1. MnP-type nickel monosilicide (Pnma), [001], [100] shear strain component = +1.8%: r2SCAN average DOS within approximately ±0.2 eV of the Fermi level 0.264 states/eV per atom, strain energy per atom 1.770 meV/atom, shearing stress (τ) 2.630 GPa
2. Sc5CoGa4 (P4/mmm), -3% biaxial strain in the (001) plane: PBEsol+SOC total magnetic moment per atom 0.05 μB per atom
3. intermetallic MnCo2Mg3 (P4/mmm): PBEsol+SOC total magnetic moment per atom 1.01 μB per atom
4. Hf4Ta4MnFe7 (P-43m): SevenNet-l3i5 (machine-learned potential) bulk modulus K 195 GPa
5. intermetallic Ti2Ta5 (R-3m): MACE-MPA-0 (machine-learned potential) (remark: without LO-TO splitting) highest Γ-point phonon frequency 200 1/cm
6. Hg2Mg2SSe3 (Pm): HSE06 calculated minimum vertical band gap 1.534 eV, median optical transition energy 6.192 eV
7. Nb3CrC2N2 (P3m1), spins ferromagnetic: PBEsol lattice parameter a 2.984 Å, c lattice constant 10.53 Å, crystal density 7.826 g/cm^3, mean distance to the closest neighbouring atom 2.133 Å
8. Ag3Ga2BiSe6 (C2/m), on the lattice of Ag3InGa2Se6: PBEsol average DOS within approximately ±0.4 eV of the Fermi level 0.214 states/eV per atom
9. MgSeTeZn (Cc): PBEsol crystal density 4.514 g/cm^3, mean distance to the closest neighbouring atom 2.532 Å, lattice parameter a 8.549 Å, b-axis lattice constant 8.545 Å, c lattice constant 7.296 Å, β angle of the conventional unit cell 125.1 °
10. L12 Fe3Pt (Pm-3m): r2SCAN Fermi velocity averaged over the Fermi surface 3.057 10⁵ m/s, spin polarization around the Fermi energy -79.55 %, largest local magnetic moment (spin contribution) 3.050 μ_B; vs lab value: ordered moment = 2.7 μB (for Fe)
11. cobalt aluminum gallium silicide (Co6AlGaSi4) (P6/mmm): PBEsol+SOC (remark: doubtful) total magnetic moment per atom 0.08 μB per atom
12. Li7NbO6 (R3): r2SCAN formation energy -2.39 eV per atom